[PET-OMAD-S (machine-learned potential)] TaMo₃ intermetallic (Fm3̄m): volume = 15.8 A^3/atom
[HSE] Ti₂AgAu intermetallic (Pmm2), 3:3 superlattice: volume = 17.1 A^3/atom
[PET-OMat-S (machine-learned potential)] BiGaInCoLa (Pmm2), 2:2 superlattice: volume = 24.8 A^3/atom
[LDA] Na4SiGeO6 (Cm), 1 + 1 superlattice: volume = 12.8 A^3/atom
[r²SCAN] CrMoP2 (P-6m2), 4 + 4 superlattice: volume = 13.4 A^3/atom
[OFR2] CsTmO₂ (cesium thulium oxide) (R3̄m): volume = 17.7 A^3/atom
[GGA-PBEsol] ordered BaMg₀.₇₅Cd₀.₂₅ (Im3̄m): volume = 38.2 A^3/atom
[LDA] ordered Cd₀.₅Hg₀.₅O (Pmma), 1:1 superlattice (remark: doubtful): volume = 13.1 A^3/atom; vs experimental value: Cd0.5Hg0.5O (C2/m): volume 15.04 Å³/atom (diffraction)